Computed values

crystal & symmetry & system & functional & result & measured \\
\hline
(011̄3) SmBi₈ surface & P3̄m1, #164 & - & r2SCAN+rVV10 & workfunction 4.0 eV & - \\
CuPd₄O₅ & P4₂/m, #84 & temperature: 300 & Boltzmann equation in PET-MAD, on a structure that the potential relaxed and DFT didn't & relative coherence contribution to the lattice thermal conductivity at 300 K (BTE, machine-learned potential) 1.06 %; Γ_4ph/Γ_total of heat-carrying modes (300 K, BTE, ML potential) 7.4 %; MLIP-BTE mean free path Λ50 at 50% thermal conductivity accumulation at 300 K 114.9 nm; κ_lat (a axis, 300 K, MLIP-BTE) 34.96 W/(m·K); κ_lat along the b axis at 300 K from the phonon Boltzmann equation with a machine-learned potential 34.96 W/(m·K); c-axis κ_lat at 300 K from Boltzmann transport with a machine-learned force field 36.45 W/(m·K) & - \\
Zr2Nb3Co4CuSn5 & I-4m2 & - & r²SCAN & formation energy from the elements -0.4 eV per atom & - \\
(0001) SbSiTe₃ surface & R3̄, #148 & - & r2SCAN+D4 & surface formation energy 0.1 J/m^2 & - \\
Fe2CoAl & Immm & - & GGA-PBEsol & average phonon-limited current spin polarization 57 %; maximum current spin polarization in any direction (electron–phonon scattering only) 83 %; absolute value of the average spin polarisation of the phonon-limited current 57 %; phonon-limited resistivity along the most conductive direction at 300 K 9.82 μΩ·cm & - \\
Ag2HgSnSe2S2 & C2 & - & HSE06 & computed VBM–CBM gap 0.8 eV & - \\
SiC₂ & Pbam, #55 & - & r2SCAN+rVV10, from the optical spectrum & plasma frequency of the conduction electrons 3.23 eV & - \\
Rb3KBa4Ti4Nb4O24 & P3m1 & - & r²SCAN & computed VBM–CBM gap 2.8 eV & - \\
La₃S₄ & I4̄3d, #220 & - & r²SCAN & formation energy from the elements -2.5 eV per atom & formation enthalpy = -401 kcal/mol (298 K) \\
alpha-SrCN₂ & - & - & r²SCAN & ρ 3.18 g/cm^3; energy above the convex hull of competing phases -416 meV atom⁻¹; energy of cohesion 5.73 eV per atom & - \\
Ca₃Zn₃Sb₄ & I4̄3d, #220 & - & r²SCAN & formation energy from the elements -0.7 eV per atom & - \\
rock-salt ScAs & Fm3̄m, #225 & - & r²SCAN & formation energy from the elements -1.6 eV per atom & formation enthalpy = -268 kJ/mol (298 K, thermochemical tables) \\